Crystal, Space group, Functional, Volume [Å³ per atom], observed
TaSbO4, "Pnna, #52", r²SCAN+rVV10, 13.5, volume = 13.37 Å³/atom (diffraction)